DFT results

β-AuTi₃ | LDA (remark: without LO-TO splitting) | top zone-centre optical mode: 312 1/cm
ordered PbSe₀.₅Te₀.₅ in Pmm2, uniaxial strain ε = +2.4% along [010] | HISS (remark: without LO-TO splitting) | top zone-centre optical mode: 98 1/cm
N₂H₈AtCl in F4̄3m, at 3 gigapascals | r2SCAN+D3(BJ) (remark: without LO-TO splitting) | top zone-centre optical mode: 3247 1/cm
CdPb₃Te₄ in Cmmm | r2SCAN (remark: without LO-TO splitting) | top zone-centre optical mode: 117 1/cm
ZnN₆ in C2 | r2SCAN (remark: without LO-TO splitting) | top zone-centre optical mode: 2233 1/cm
ordered GaP₀.₆Sb₀.₄ in Imm2 | r2SCAN (remark: without LO-TO splitting) | top zone-centre optical mode: 375 1/cm
ordered Cd₀.₂Zn₀.₈S₀.₆Te₀.₄ in R3m, biaxial ε_∥ = +0.75%, (112̄0) plane | Stillinger-Weber (force field) (remark: without LO-TO splitting) | top zone-centre optical mode: 433 1/cm
C₂F₄S₂ in P2₁/c | rVV10 (remark: without LO-TO splitting) | top zone-centre optical mode: 1057 1/cm
FeTa₅ in P4/mmm, biaxial ε_∥ = -2.4%, (100) plane | EAM (force field) (remark: without LO-TO splitting) | top zone-centre optical mode: 208 1/cm
Ga₃ZrHf₂ in Cmmm | MACE-MPA-0 (machine-learned potential) (remark: without LO-TO splitting) | top zone-centre optical mode: 183 1/cm
ordered CsCuTe₀.₇₅Se₀.₂₅ in Cm, uniaxially strained by -4.5% along [100], zero transverse strain | r2SCAN (remark: without LO-TO splitting) | top zone-centre optical mode: 307 1/cm
ScBaSe₂ in R3̄m | HSE06 (remark: without LO-TO splitting) | top zone-centre optical mode: 222 1/cm
CoPt in Pmma | MACE-MPA-0 (machine-learned potential) (remark: without LO-TO splitting) | top zone-centre optical mode: 211 1/cm
ordered LiBeP₀.₅As₀.₅ in P4mm | HSE06 (remark: without LO-TO splitting) | top zone-centre optical mode: 612 1/cm
SnAl₂ZnSb₄ in I4̄2m | PBEsol (remark: without LO-TO splitting) | top zone-centre optical mode: 315 1/cm
ordered MgSe₀.₅Te₀.₅ in P4/mmm, applied [100]–[001] shear of +2.25% | PBEsol (remark: without LO-TO splitting) | top zone-centre optical mode: 247 1/cm
Zn₂FePd₃ in P4/mmm | HSE06 (remark: doubtful: the run may have ended in a false, metastable or unconverged electronic or spin state; without LO-TO splitting) | top zone-centre optical mode: 220 1/cm
CuRhAgSi in F4̄3m | PBEsol (remark: without LO-TO splitting) | top zone-centre optical mode: 240 1/cm
Ag2PbBr4 in C2/m | MACE-MPA-0 (machine-learned potential) (remark: without LO-TO splitting) | top zone-centre optical mode: 152 1/cm
CaO₂ in Immm, biaxial ε_∥ = -2.25%, (100) plane | r2SCAN (remark: without LO-TO splitting) | top zone-centre optical mode: 898 1/cm
Cd₄BeSSe₄ in Imm2 | PET-OMat-S (machine-learned potential) (remark: without LO-TO splitting) | top zone-centre optical mode: 456 1/cm
RbBrF₆ in R3̄m | PET-OMat-S (machine-learned potential) (remark: without LO-TO splitting) | top zone-centre optical mode: 538 1/cm; vs experiment: RbBrF6 (R-3): highest zone-centre phonon = 564 cm⁻¹ (powder, Raman spectroscopy at room temperature)
NbNi2 in Immm, +3.6% biaxial strain in the (001) plane, other dimensions held | r2SCAN (remark: without LO-TO splitting) | top zone-centre optical mode: 210 1/cm
ordered In₂.₅Ga₀.₅AsBi₂ in C2 | r2SCAN (remark: without LO-TO splitting) | top zone-centre optical mode: 204 1/cm
OsCsF₆ in R3̄, uniaxial strain ε = +1.5% along [11̄00] | PBEsol (remark: without LO-TO splitting) | top zone-centre optical mode: 662 1/cm
CuMoV₂ in P4/nmm | MACE-MPA-0 (machine-learned potential) (remark: without LO-TO splitting) | top zone-centre optical mode: 264 1/cm
Na2HgS2 in I4/mmm | PBEsol (remark: without LO-TO splitting) | top zone-centre optical mode: 371 1/cm
NO₂ in Im3̄, at 2 gigapascals | HSE06+D3 (remark: without LO-TO splitting) | top zone-centre optical mode: 1946 1/cm; vs experiment: NO2 (Im-3) at ambient pressure: highest zone-centre phonon = 1724 cm⁻¹ (Raman)
ScAlSn in Cmcm | PBEsol (remark: without LO-TO splitting) | top zone-centre optical mode: 297 1/cm
ZnAgLi₂ in P4/mmm, at 6 gigapascals | PBEsol (remark: without LO-TO splitting) | top zone-centre optical mode: 462 1/cm
ordered CdS₀.₇₅Te₀.₂₅ in Cm, uniaxial strain ε = -1% along [100] | Stillinger-Weber (force field) (remark: without LO-TO splitting) | top zone-centre optical mode: 368 1/cm
In₂Sc₂YN₅ in Cm | r2SCAN (remark: without LO-TO splitting) | top zone-centre optical mode: 606 1/cm